Calculated properties

compound	symmetry	case	theory	remark	result	expt.
CoSb3	Im-3	-	r2SCAN0	-	aggregate shear modulus 73.8 GPa; Young's modulus (isotropic average) 176 GPa; Poisson coefficient ν in the isotropic approximation 0.192; C11 215 GPa; C12 35.2 GPa; C13 35.2 GPa	shear modulus 61 GPa (skutterudite, 298 K, 99% dense), Young's modulus 148 GPa (skutterudite, 298 K, 99% dense), Poisson's ratio 0.23 (skutterudite, 298 K, 99% dense)
α-SnO	P4/nmm	-	vdW-DF3-opt2	-	mean atomic volume 17.8 Å3/atom	volume 17.46 Å³/atom (diffraction)
Ti3GeC2 MAX phase	-	-	OFR2	-	B0 188 GPa	bulk modulus 179 GPa (anvil cell compression)
rhombohedral Tl3AsSe3	R3m	geometry optimized at the r²SCAN+rVV10 level	LC-ωPBE	-	computed direct gap Eg^dir 4.93 eV	band gap 1.3 eV
TbScO3	Pnma	-	HSE06+D3	-	cell length a 5.679 angstrom; b-axis lattice constant 7.826 angstrom; lattice parameter c 5.388 angstrom	a = 5.723 Å (Pbnm b, on the paper's own axes)
antifluorite K2S	-	-	DFT-HSE06	-	computed electronic band gap 3.29 eV	-
CrCl2	Pnnm	-	r2SCAN+U	-	mean atomic volume 23.5 Å3/atom	volume 22.88 Å³/atom (diffraction)
cattierite (CoS2)	-	-	DFT-r2SCAN	-	C33 185 GPa; C44 77.6 GPa; C66 77.6 GPa	-
NdScO3	Pnma	-	LAK	-	C33 291 GPa; C44 90.6 GPa; C66 105 GPa	-
AgBiP2S6	P-1	-	vdW-DF-cx	-	formation energy -0.30 eV per atom	-
CsCl-type TiCo	-	-	DFT-r2SCAN	-	cohesion energy 5.10 eV per atom	-
trigonal CsNO3	P3_1	-	r2SCAN+rVV10	-	mean atomic volume 16.8 Å3/atom	volume 17.70 Å³/atom (diffraction)
Nowotny–Juza LiCdP	-	-	r2SCANh	-	mean atomic volume 18.8 Å3/atom	-
hexagonal CsTi3Bi5	P6/mmm	-	vdW-DF3-opt2	-	aggregate shear modulus 17.2 GPa; Young's modulus (isotropic average) 43.3 GPa; Poisson coefficient ν in the isotropic approximation 0.260; C11 87.5 GPa; C12 37.3 GPa; C13 14.8 GPa	-
barite-type PbSO4	-	-	HSE06+D3	D3 may have made this false	mean atomic volume 13.6 Å3/atom	-
rutile NiF2	P42/mnm	-	r2SCAN+rVV10	-	C33 228 GPa; C44 44.2 GPa; C66 108 GPa	C33 220.8 GPa (300 K, ultrasonic pulse superposition), C44 46.5 GPa (300 K, ultrasonic pulse superposition), C66 99.4 GPa (300 K, ultrasonic pulse superposition)
monoclinic Eu2W3O12	C2/c	-	PBE+D3	D3 may have made this false	Eu spin magnetic moment ms 5.99 μ_B	-
monoclinic Bi2CdS4	C2/m	geometry optimized at the r²SCAN+rVV10 level	DD-r2SCANH with spin-orbit coupling	-	computed direct gap Eg^dir 1.78 eV	-
rhombohedral Bi2Te3	R-3m	-	DFT-r2SCAN	-	aggregate shear modulus 11.5 GPa; Young's modulus (isotropic average) 28.3 GPa; Poisson coefficient ν in the isotropic approximation 0.232; C11 60.1 GPa; C12 16.5 GPa; C13 8.2 GPa	shear modulus 18 GPa (polycrystal, 300 K, resonant ultrasound), Young's modulus 32 GPa, C11 68.47 GPa (single crystal, 300 K), C12 21.77 GPa (single crystal, 300 K), C13 27 GPa (280 K, ultrasound)
tetragonal Sc2Co	I4/mcm	-	revPBE+D3	-	cell length a 6.189 angstrom; lattice parameter c 5.511 angstrom	a = 6.377, c = 5.618 Å (X-ray diffraction)
cubic FeAl2O4	Fd-3m	-	DFT-PBEsol	-	Fe spin magnetic moment ms 3.11 μ_B	-
hexagonal MnPtGa	P63/mmc	-	AM05	-	Mn spin magnetic moment ms 3.38 μ_B	-
rock-salt TiN	Fm-3m	-	DFT-r2SCAN	-	formation energy -1.92 eV per atom	formation enthalpy -1.751 eV/atom (fcc metal lattice, 298 K)
OsAl2	I4/mmm	-	vdW-DF3-opt2	-	formation energy -0.54 eV per atom	-
rhombohedral KIO3	-	-	HSE06+D3	-	mean atomic volume 17.0 Å3/atom	KIO3 (P1): volume 17.78 Å³/atom (diffraction)
cubic VO	-	r2SCAN+U relaxed structure	HISS	-	computed direct gap Eg^dir 4.98 eV	-
Pr2Te4O11	C2/c	-	PBE+D3	-	formation energy -1.84 eV per atom	-
orthorhombic LiGaO2	Pna2_1	-	PBE0	-	mean atomic volume 10.8 Å3/atom	volume 10.75 Å³/atom (diffraction)
orthorhombic TlPbI3	Cmcm	geometry optimized at the r²SCAN+rVV10 level	G0W0@HSE06	-	computed electronic band gap 3.44 eV	band gap 2.3 eV (indirect)
rock-salt PbTe	Fm-3m	-	LAK	-	computed direct gap Eg^dir 1.37 eV	smallest direct gap 0.32 eV (rocksalt, 300 K, direct)
rhombohedral LaIr3	R-3m	-	MS2	-	mean atomic volume 18.1 Å3/atom	-
vulcanite CuTe	Pmmn	-	r2SCAN0	-	Debye temperature 189 K	-